DFT results

GW (G₀W₀@PBE) run on rhombohedral NaBiS2 (#166), +2.25% equibiaxial strain in (0001) finished: calculated band gap = 1.95 eV [measured: NaBiS2 (alloy, Fm-3m): band gap 1.4 eV (nanostructure, optical absorption)]
PBEsol run on orthorhombic W2MoN3 (#38) finished: density of states within about 0.4 eV of the Fermi level = 0.517 states/eV per atom, energy relative to the Imm2 order with 50% unlike pairs = 0.425 meV/atom
PBE run on Cu2InAlO4 (P-3m1) finished: bulk modulus = 138 GPa
PBE+D3(BJ) run on rhombohedral MgZn6Se7 (#160), -0.8% equibiaxial strain in (0001) finished: mean electron mass = 0.11 electron masses
PBE+D3(BJ) run on tetragonal Cs2LiAsI6 (#123), +1% equibiaxial strain in (001) finished: calculated band gap = 0.00 eV
PBE run on monoclinic YNb (#8) finished: volume = 24.6 Å³ per atom
HSE06@PBE run on monoclinic Ga8P7Sb (#8), ε_[010] = +1.5%, uniaxial finished: calculated smallest direct gap = 0.973 eV
LDA run on SnGe3SSe3 (Pm), +2.4% uniaxial strain along [010] finished: energy relative to the unstrained cell = 2.489 meV/atom, uniaxial stress, positive in tension = 1.580 GPa
AM05 run on monoclinic GaAl2BN4 (#6) finished: mean electron mass = 0.31 electron masses
PBEsol run on tetragonal Pb3SnTi2O9 (#99), -0.5% equibiaxial strain in (001) finished: volume = 12.9 Å³ per atom
PBEsol run on monoclinic Ti4Fe2O (#12) (remark: doubtful) finished: density of states within about 0.2 eV of the Fermi level = 0.931 states/eV per atom
PBEsol run on Nb3Ge (Pm-3m) (remark: doubtful) finished: mean Fermi velocity = 3.246 10⁵ m/s